Simulation summary

Formula	Space group	Functional	Result	experiment
monoclinic Ba(N3)2	P21/m	PBE0	volume 16.5 Å³ per atom	-
BaMgF4	Cmc21	MS2	unit-cell parameter a 4.109 Å; b 14.539 Å; cell parameter along the c axis 5.826 Å	a = 4.124, b = 14.501, c = 5.817 Å (200 K, diffraction, on the paper's own axes)
pyrite-type OsS2	Pa-3	optB88-vdW	enthalpy of formation -0.45 eV atom⁻¹	formation enthalpy = -34.9 kcal/mol (298 K)
tetragonal cesium palladium selenide (Cs2PdSe8)	I41/acd	HSEsol	unit-cell parameter a 14.932 Å; cell parameter along the c axis 12.938 Å	-